Simulation summary

orthorhombic Tl8RuP7O16F16 (Amm2) was studied in r²SCAN+rVV10 (remark: the magnetic order is undecided), where its maximum local moment m_max equals 0.37 Bohr magnetons, its spontaneous magnetization equals 0.01 T and its lowest energy among non-FM spin configurations, referenced to FM equals 0.0 meV per magnetic atom. rhombohedral K2Ni2C6O15 (R-3c) was studied in r²SCAN+U (remark: the magnetic order is undecided), where its maximum local moment m_max equals 1.74 Bohr magnetons, its spontaneous magnetization equals 0.00 T and its lowest energy among non-FM spin configurations, referenced to FM equals 0.0 meV per magnetic atom. Within DFT (r2SCAN), orthorhombic molybdenum iron silicide (Mo19FeSi40) (C222) is found to have a maximum local moment m_max of 1.82 Bohr magnetons, a spontaneous magnetization of 0.03 T, an absolute value of the spin polarization at E_F of 81 % and a lowest energy among non-FM spin configurations, referenced to FM of 4 meV per magnetic atom. tetragonal intermetallic TaMnGa6 (P4/mmm) was studied in DFT (r2SCAN), where its maximum local moment m_max equals 3.37 Bohr magnetons, its spontaneous magnetization equals 0.00 T, its absolute value of the spin polarization at E_F equals 0.00 % and its lowest energy among non-FM spin configurations, referenced to FM equals -56 meV per magnetic atom. cubic yttrium copper oxide (YCu6O8) (Fm-3m) was studied in DFT (r2SCAN), where its maximum local moment m_max equals 0.54 Bohr magnetons, its spontaneous magnetization equals 0.06 T, its absolute value of the spin polarization at E_F equals 1 % and its lowest energy among non-FM spin configurations, referenced to FM equals -48 meV per magnetic atom. Within DFT (r2SCAN), NiAl6TiO12 (R3) (remark: the magnetic order is undecided) is found to have a maximum local moment m_max of 1.62 Bohr magnetons, a spontaneous magnetization of 0.13 T and a lowest energy among non-FM spin configurations, referenced to FM of 0.0 meV per magnetic atom. In the lab, MnCoRhSb (alloy, F-43m) shows a saturation moment per atom of 1.375 μB (5 K, SQUID magnetometry). Within DFT (r2SCAN), cubic manganese cobalt rhodium antimonide (MnCoRhSb) (F-43m) is found to have a maximum local moment m_max of 3.88 Bohr magnetons, a spontaneous magnetization of 1.19 T, an absolute value of the spin polarization at E_F of 100 % and a lowest energy among non-FM spin configurations, referenced to FM of 190 meV per magnetic atom. Within DFT (r2SCAN), rhombohedral intermetallic Co2Ni2Ga3 (R3) is found to have a maximum local moment m_max of 2.02 Bohr magnetons, a spontaneous magnetization of 0.42 T, an absolute value of the spin polarization at E_F of 11 % and a lowest energy among non-FM spin configurations, referenced to FM of 41 meV per magnetic atom. monoclinic titanium oxide (Ti10O13) (C2/m) was studied in r²SCAN+U, where its maximum local moment m_max equals 0.89 Bohr magnetons, its spontaneous magnetization equals 0.00 T and its lowest energy among non-FM spin configurations, referenced to FM equals -147 meV per magnetic atom. Within r²SCAN+rVV10, AgCuReCl6 (R3) is found to have a maximum local moment m_max of 1.73 Bohr magnetons, a spontaneous magnetization of 0.00 T and a lowest energy among non-FM spin configurations, referenced to FM of -21 meV per magnetic atom. orthorhombic beryllium gallium vanadium oxide (BeGaVO4) (Pnma) was studied in DFT (r2SCAN) (remark: the magnetic order is undecided), where its maximum local moment m_max equals 1.55 Bohr magnetons, its spontaneous magnetization equals 0.00 T and its lowest energy among non-FM spin configurations, referenced to FM equals -1 meV per magnetic atom. Na4Ag2VCl8 (I4/mmm) was studied in r²SCAN+rVV10 (remark: the magnetic order is undecided), where its maximum local moment m_max equals 2.49 Bohr magnetons, its spontaneous magnetization equals 0.00 T and its lowest energy among non-FM spin configurations, referenced to FM equals 0.0 meV per magnetic atom. orthorhombic intermetallic Ta5FeRu6 (Immm) was studied in DFT (r2SCAN), where its maximum local moment m_max equals 2.97 Bohr magnetons, its spontaneous magnetization equals 0.00 T, its absolute value of the spin polarization at E_F equals 0.00 % and its lowest energy among non-FM spin configurations, referenced to FM equals -31 meV per magnetic atom. triclinic manganese palladium selenide (MnPd15Se32) (P1) was studied in r²SCAN+rVV10 (remark: the magnetic order is undecided), where its maximum local moment m_max equals 4.23 Bohr magnetons, its spontaneous magnetization equals 0.00 T, its absolute value of the spin polarization at E_F equals 0.00 % and its lowest energy among non-FM spin configurations, referenced to FM equals -2 meV per magnetic atom. Within DFT (r2SCAN), Pt2FeGa (P21) is found to have a maximum local moment m_max of 3.43 Bohr magnetons, a spontaneous magnetization of 0.00 T, an absolute value of the spin polarization at E_F of 0.00 % and a lowest energy among non-FM spin configurations, referenced to FM of -45 meV per magnetic atom. Within DFT (r2SCAN), orthorhombic intermetallic CoCu2In3 (Cmmm) is found to have a maximum local moment m_max of 1.20 Bohr magnetons, a spontaneous magnetization of 0.00 T, an absolute value of the spin polarization at E_F of 0.00 % and a lowest energy among non-FM spin configurations, referenced to FM of -42 meV per magnetic atom. orthorhombic Cr3MnFe4Al8Si8 (Cmm2) was studied in DFT (r2SCAN) (remark: the magnetic order is undecided), where its maximum local moment m_max equals 0.85 Bohr magnetons, its spontaneous magnetization equals 0.04 T, its absolute value of the spin polarization at E_F equals 100 % and its lowest energy among non-FM spin configurations, referenced to FM equals 2 meV per magnetic atom. tetragonal titanium vanadium oxide (TiVO4) (P-421m) was studied in r²SCAN+U, where its maximum local moment m_max equals 0.82 Bohr magnetons, its spontaneous magnetization equals 0.00 T and its lowest energy among non-FM spin configurations, referenced to FM equals -1 meV per magnetic atom. LaCo2Al3 (P6/mmm) was studied in DFT (r2SCAN) (remark: the magnetic order is undecided), where its maximum local moment m_max equals 1.40 Bohr magnetons, its spontaneous magnetization equals 0.32 T and its absolute value of the spin polarization at E_F equals 37 %. Within DFT (r2SCAN), Zn7MnV16O48 (C2/m) (remark: the magnetic order is undecided) is found to have a maximum local moment m_max of 3.91 Bohr magnetons, a spontaneous magnetization of 0.07 T and a lowest energy among non-FM spin configurations, referenced to FM of 0.0 meV per magnetic atom. hexagonal barium zinc ruthenium oxide (Ba3ZnRu2O9) (P63/mmc) was studied in DFT (r2SCAN), where its maximum local moment m_max equals 1.41 Bohr magnetons, its spontaneous magnetization equals 0.00 T and its lowest energy among non-FM spin configurations, referenced to FM equals -83 meV per magnetic atom. Within DFT (r2SCAN), trigonal intermetallic Ni6Cu3InGa2 (P-3m1) (remark: the magnetic order is undecided) is found to have a maximum local moment m_max of 0.31 Bohr magnetons, a spontaneous magnetization of 0.09 T, an absolute value of the spin polarization at E_F of 43 % and a lowest energy among non-FM spin configurations, referenced to FM of 0.0 meV per magnetic atom. Within r²SCAN+rVV10, trigonal CsHf12B16Bi7 (P3m1) (remark: the magnetic order is undecided) is found to have a maximum local moment m_max of 0.08 Bohr magnetons, a spontaneous magnetization of 0.02 T and an absolute value of the spin polarization at E_F of 3 %. monoclinic manganese niobium oxide (MnNb3O6) (C2/m) was studied in DFT (r2SCAN), where its maximum local moment m_max equals 4.26 Bohr magnetons, its spontaneous magnetization equals 0.00 T and its lowest energy among non-FM spin configurations, referenced to FM equals -18 meV per magnetic atom. Within r²SCAN+U, monoclinic VP2O7 (P21/c) (remark: the magnetic order is undecided) is found to have a maximum local moment m_max of 0.80 Bohr magnetons, a spontaneous magnetization of 0.08 T and a lowest energy among non-FM spin configurations, referenced to FM of 0.0 meV per magnetic atom. tetragonal calcium nickel vanadium oxide (Ca5Ni4V6O24) (I4122) was studied in r²SCAN+U+rVV10 (remark: the magnetic order is undecided), where its maximum local moment m_max equals 1.68 Bohr magnetons, its spontaneous magnetization equals 0.00 T and its lowest energy among non-FM spin configurations, referenced to FM equals -1 meV per magnetic atom. PbTcO3 (Imma) was studied in DFT (r2SCAN), where its maximum local moment m_max equals 1.52 Bohr magnetons, its spontaneous magnetization equals 0.00 T and its lowest energy among non-FM spin configurations, referenced to FM equals -307 meV per magnetic atom. Experiment gives GdGa (Cmcm) an ordered moment of 6.7 μB (for Gd, 3.6 K, neutron powder diffraction). Within DFT (r2SCAN), GdGa (Cmcm) is found to have a maximum local moment m_max of 7.24 Bohr magnetons, a spontaneous magnetization of 1.82 T, an absolute value of the spin polarization at E_F of 14 % and a lowest energy among non-FM spin configurations, referenced to FM of 6 meV per magnetic atom. Within DFT (r2SCAN), triclinic ytterbium zirconium titanium oxide (Yb4Zr3TiO12) (P-1) (remark: the magnetic order is undecided) is found to have a maximum local moment m_max of 0.50 Bohr magnetons, a spontaneous magnetization of 0.00 T, an absolute value of the spin polarization at E_F of 100 % and a lowest energy among non-FM spin configurations, referenced to FM of 0.0 meV per magnetic atom. cubic intermetallic YScMg6 (Fm-3m) was studied in DFT (r2SCAN), where its maximum local moment m_max equals 0.55 Bohr magnetons, its spontaneous magnetization equals 0.02 T and its absolute value of the spin polarization at E_F equals 16 %. NaYMnWO6 (Pc) was studied in hybrid DFT (HSE06), where its maximum local moment m_max equals 4.16 Bohr magnetons, its spontaneous magnetization equals 0.00 T and its lowest energy among non-FM spin configurations, referenced to FM equals -8 meV per magnetic atom. Within r²SCAN+rVV10, monoclinic Ag30Cu4Te3I32 (P2) (remark: the magnetic order is undecided) is found to have a maximum local moment m_max of 0.07 Bohr magnetons, a spontaneous magnetization of 0.00 T, an absolute value of the spin polarization at E_F of 12 % and a lowest energy among non-FM spin configurations, referenced to FM of -5 meV per magnetic atom.